Simulation summary

With r2SCAN, we obtain for a Mn substitutional on Li in LiH₂AsOF₆ (Imma) (1 in 4) a net μ_spin per cell of 4 Bohr magnetons and a maximum site-projected spin moment of 4.313 Bohr magnetons.
With r2SCAN, we obtain for Mg₄S₃Te (P4̄m2) an energy at which optical absorption first reaches 10 per micrometre of 4.491 eV, a reflectance at 589 nm of 14.06 %, a refractive index n (λ = 589 nm) of 2.200, a k (589 nm) of 0.000, a refractive index n (λ = 193 nm) of 2.513 and a k (193 nm) of 1.720.
Calculations on SnGe₃S₄Se₂Te₂ (Cm) with LDA (remark: doubtful: it includes the strain energy of another functional's geometry) yield an energy relative to the composition-weighted average of Ge₂S₂SeTe and Sn₂S₂SeTe in their Pm forms of 40.88 meV per atom.
Calculations on Al₂InB₂As₅ (Cm) with HISS yield a calculated lowest direct bandgap of 1.085 eV and a hole conductivity effective mass (directional harmonic mean) of 0.348 m0.
Calculations on InFe₇C₂ (Fm3̄m) with PBEsol+SOC yield an average DOS within approximately ±0.4 eV of the Fermi level of 1.154 states/eV per atom, a maximum site-projected spin moment of 3.106 Bohr magnetons and a largest orbital moment magnitude on any atom of 0.104 Bohr magnetons.
Calculations on a neutral B vacancy (site 3 of 3) in TiTaB3 (Cmcm) (50-atom cell) with r2SCAN yield a mean outward displacement of first-shell atoms from the defect site of 0.035 Å and a max. displacement of host atoms of 0.057 Å.
With r²SCAN+rVV10, we obtain for the (010) facet of Si (P2₁/m) (7.7 Å film, hydrogen-capped) an electron affinity of 3.1 eV.
Calculations on Sc₂NO (C2/c) with r2SCAN yield a calculated energy band gap of 0.0 eV.
With PET-OMAD-S (machine-learned potential), we obtain for a Nb substitutional on Ta in IrTa (I4₁/amd) (1 in 18) an energy of substitution of 0.2 eV.
With PBEsol, we obtain for the (001) facet of W₂V (I4/mmm) (4.6 Å film) a calculated energy band gap of 0.0 eV.
Calculations on a neutral Ar interstitial defect in MnCa₂Br₆ (P3̄1m) (27-atom cell) with r²SCAN+rVV10 yield a net μ_spin per cell of 15 Bohr magnetons and a maximum site-projected spin moment of 4.571 Bohr magnetons.
Calculations on BiSnPd₂In (C2/m) with r²SCAN+SOC yield an average DOS within approximately ±0.4 eV of the Fermi level of 0.400 states/eV per atom.
With PBEsol, we obtain for a Si substitutional on Ga (12-fold site) in Ga₆Cu₄Y (P6̄m2) (5.56% Si) an average DOS within approximately ±0.4 eV of the Fermi level of 0.319 states/eV per atom.
Calculations on a Ga substitutional on Si in Sn₃Ge₈Si (P3m1) (1 in 4) with MS1 (remark: doubtful: it includes the strain energy of another functional's geometry) yield an energy of substitution of -0.4 eV.
Calculations on Zr substituting for W (site 5 of 6) in Ta3W12Mo (C2/m) (1 in 36) with PBEsol yield an average DOS within approximately ±0.4 eV of the Fermi level of 0.433 states/eV per atom.
Calculations on Nb₂Ca₂O₇ (C2/m) with PBEsol yield a V/N of 16 A^3/atom. Measurements on Nb2Ca2O7 (Pna21) find a volume of 12.72 Å³/atom (diffraction).